Crystal & Symmetry & Case & lab value & Functional & Remark & Maximum zone-center phonon frequency (no LO-TO splitting) [cm^-1] \\
\hline
GaAlAsSb & R3m & - & - & PET-MAD-S 1.6 (machine-learned potential) & without LO-TO splitting & 328 \\
NaAuRe2O8 (sodium gold rhenium oxide) & I-4 & - & - & SevenNet-0 (machine-learned potential) & without LO-TO splitting & 910 \\
zinc-blende HgSe & - & +1.2% (111) biaxial strain & unstrained HgSe (F-43m): highest zone-centre phonon 132 cm⁻¹ (far-infrared reflectivity) & PBEsol+D3(BJ)-ATM & without LO-TO splitting & 129 \\
PTaF8 & Cmmm & - & - & PBE+D3(BJ) & without LO-TO splitting & 667 \\